crystal	space group	system	experimental value	method	V/N [Å³ per atom]
rhombohedral Lu6MoO12	R-3	-	-	MACE-MPA-0+D3(BJ) (machine-learned potential)	12.7
La4Pd3Rh	P-1	+2% biaxial strain parallel to (001)	-	PBEsol	24.4
B2NbZr	Amm2	-	-	MACE-MPA-0 (machine-learned potential)	12.4
Ba2CdN2	I4/mmm	uniaxial strain ∥ [110]: +1%	-	PBEsol	23.4
cesium hydride	Pm-3m	+2% biaxial strain parallel to (111)	unstrained CsH (Fm-3m): volume = 32.40 Å³/atom (diffraction)	vdW-DF-C09	26.6
Ag2BaSiSn	I4mm	-	-	PET-OMat-S (machine-learned potential)	24.8
C54 Al2Ru	-	+1% biaxial strain parallel to (001)	-	optB86b-vdW	14.1
CuS2Sc5Se6	R3m	-	-	r²SCAN	23.5
SiY2Zn	P4/mmm	-	-	PBEsol	21.1
Mg5Hg2Se3Te4	R3m	-	-	r²SCAN	31.0
BrIrSe	Pmmn	-	-	rVV10	24.1
Ag3HfNaS4	Imm2	-	-	PBEsol	25.3
NNbTa	Cm	-1.5% biaxial strain parallel to (001)	-	PBEsol	12.9
PtReS4	C2/m	-	-	r2SCAN+rVV10	18.3
NpIr2	Fd-3m	-	volume = 17.64 Å³/atom (diffraction)	PET-OMat-S (machine-learned potential)	17.9
GeS3Sr2	C2/c	-	-	BLYP	27.8
alpha-carbon tetrafluoride	C2/c	at 8 GPa	CF4 (C2/c) at ambient pressure: volume = 13.32 Å³/atom (diffraction)	SevenNet-0+D3(BJ) (machine-learned potential)	10.0
Sn3GeSi10	R3m	-	-	LDA	22.8
NiAs-type ZrTe	P63/mmc	-	volume = 22.75 Å³/atom (diffraction)	PBEsol	23.2
C12H12N2S2	P-1	at 3 GPa	-	rVV10	8.8
titanium dioxide-B	-	-	TiO2 (P42/mnm): volume = 10.39 Å³/atom (diffraction)	CHGNet 0.3.0 (machine-learned potential)	12.2
InLa2Ni2	P4/mbm	+2.4% biaxial strain parallel to (100)	-	r²SCAN	23.0
Ba4O5Zn	I4	-	-	PBEsol	19.0
Ag2AlSe4Sr	I222	-	-	PET-OMat-S (machine-learned potential)	25.3
GeV7	I4/mmm	-	-	PBEsol	13.1
AuCuOS	R3m	-	-	r²SCAN	17.6
Ag3Ba2CuO4	C2/m	-1.2% biaxial strain parallel to (001)	-	r²SCAN	17.8
MgN4Sn3	Pm-3m	-	-	PET-OMat-S (machine-learned potential)	13.0
CuBS2	I-42d	+1.6% biaxial strain in the (100) plane	-	PBEsol	14.1
C17H22B10	P-1	-	volume = 9.63 Å³/atom (293 K, diffraction)	PET-OMat-S+D3(BJ) (machine-learned potential)	9.1
In2Sc2Se3Te3	Pm	at 4 GPa	-	OFR2	23.7
Fe4NbV	F-43m	-	-	r²SCAN	13.1